DFT results

* Hf2WMo3N6 in P3m1, -0.75% biaxial strain in the (0001) plane: DFT (PBEsol) cell volume per atom 10 Å^3/atom
* Cu3Zn5O8 in Cm, under an applied pressure of 1 GPa: rev-vdW-DF2 D_calc 5.677 g cm⁻³, mean nearest-neighbour (NN) spacing 1.959 Å, mean Cu-site bond distance (CN = 4) 1.969 Å
* TaBiPb2O6 in Fm-3m: HSE06@PBE calculated minimum direct energy gap 1.987 eV
* beta-Zr2N2S: r2SCAN meta-GGA (remark: without LO-TO splitting) highest-frequency Γ mode without LO–TO splitting 647 cm-1
* CdF2 in P42/mnm, under biaxial strain of -1.2% in the (001) plane: DFT (PBEsol) (remark: doubtful) m_h* (harmonic average over directions) 2.590 m₀
* VHf2C3 in I4/mmm: DFT (PBEsol) calculated band-gap energy 0.0 eV
* ZnP2O6 in Cc, +1% uniaxial strain along [010]: PET-OMat-S (machine-learned potential) E_strain 0.310 meV/atom, stress along the uniaxial loading direction (positive for tension) 0.701 GPa
* Hf3SnO8 in P3m1, under biaxial strain of -2% in the (10-10) plane: DFT (PBEsol) calculated band-gap energy 3.9 eV
* BiSb3S6, sheet, uniaxial strain of +2% in the sheet plane, transverse to the shortest primitive vector: DFT-LDA m_h* (harmonic average over directions) 5.027 m₀
* ordered ZnSn0.5Si0.5O3 in R3, +2.4% (0001) biaxial strain, out-of-plane dimension fixed: PW91 conduction-band effective mass 0.24 m₀
* AlInS3 in P63/mmc, +1% uniaxial deformation along [11-20]: DFT (PBEsol) length of lattice vector c 15.19 Å, D_calc 3.863 g cm⁻³, mean nearest-neighbour (NN) spacing 2.413 Å, shortest center-to-vertex distance in the S coordination polyhedron 2.272 Å, largest S–ligand distance in the first coordination shell 2.657 Å, average lateral strain -0.384 %
* ordered Sn0.5Ge0.5S0.5Se0.5 in R3m: PET-OMAD-S (machine-learned potential) lowest zone-centre optic mode frequency (negative when imaginary) 69.32 cm-1
* GaSe, sheet: optB88-vdW electron affinity (EA) 4.3 eV
* Ir: DFT (PBEsol) bulk modulus B 388 GPa [experiment: bulk modulus 365.79 GPa (298 K)]
* Ge4SSe3 in Pm, +1% uniaxial strain along [010]: rev-vdW-DF2 cell volume per atom 23 Å^3/atom
* CuAgCo in Imm2, under an applied pressure of 3 GPa: EAM (force field) cell volume per atom 13 Å^3/atom
* Zn2CoO3 in Cm: DFT (PBEsol) largest atomic spin magnetic moment 2.375 μB
* Au7Nb in Im-3m: MACE-MPA-0 (machine-learned potential) cell volume per atom 18 Å^3/atom
* Ga2InP2As in Imm2: DFT (PBE) cell volume per atom 24 Å^3/atom
* NiCoSi2 in P4/mmm, under biaxial strain of -2.4% in the (100) plane: PET-OMat-S (machine-learned potential) E_strain 3.290 meV/atom, mean in-plane stress (negative in compression) -1.823 GPa
* ordered Hf0.5Zr0.25Ti0.25S2 in P2/m, under biaxial strain of -3% in the (001) plane: PBE+D3(BJ) (remark: doubtful: the gap is so narrow that the bands may be crossed or inverted) calculated band-gap energy 0.1 eV
* GaW3N in Pm-3m, -1.2% uniaxial deformation along [001]: DFT (PBEsol) cell volume per atom 14 Å^3/atom
* Sc2InN3 in I4/mmm: PW91 formation energy from the elements -1.4 eV/atom
* SnSi5C6 in Cm: GFN1-xTB (tight binding) bulk modulus B 195 GPa
* ordered ZnSn0.5Ge0.5O3 in R3, under biaxial strain of -2.4% in the (0001) plane: optB88-vdW cell volume per atom 11 Å^3/atom
* CoNiB in Fmmm, at 16 GPa: DFT (PBEsol) cell length a 4.073 Å, unit cell dimension b 6.838 Å, length of lattice vector c 6.874 Å, D_calc 8.912 g cm⁻³, mean nearest-neighbour (NN) spacing 2.063 Å, shortest center-to-vertex distance in the B coordination polyhedron 2.036 Å
* NbSiC2 in R3m: PET-OMAD-S (machine-learned potential) Hill shear modulus 77.50 GPa, polycrystalline Young's modulus (Hill) 205.5 GPa, elastic stiffness c11 330.4 GPa, elastic stiffness c12 103.3 GPa, elastic stiffness c13 133.6 GPa, elastic stiffness c33 373.5 GPa
* SiC in P3m1: DFT (PBEsol) conduction-band effective mass 0.34 m₀ [experiment: SiC (α, P63mc): electron mass 0.6 m_e (averaged effective mass)]
* PtMo in P-3m1, at the lattice parameters of MoRu: DFT (PBEsol) density of states within about 0.2 eV of the Fermi energy 1.111 states/eV per atom
* Pb4MgSe3Te2 in Cm: DFT-LDA m_h* (harmonic average over directions) 0.197 m₀
* Sn in P63/mmc: PET-OMAD-S (machine-learned potential) cell volume per atom 35 Å^3/atom [experiment: Sn (I41/amd): volume 27.06 Å³/atom (298 K, diffraction)]
* ordered BaZr0.5Ti0.5O3 in Fm-3m: r2SCAN meta-GGA formation energy from the elements -3.6 eV/atom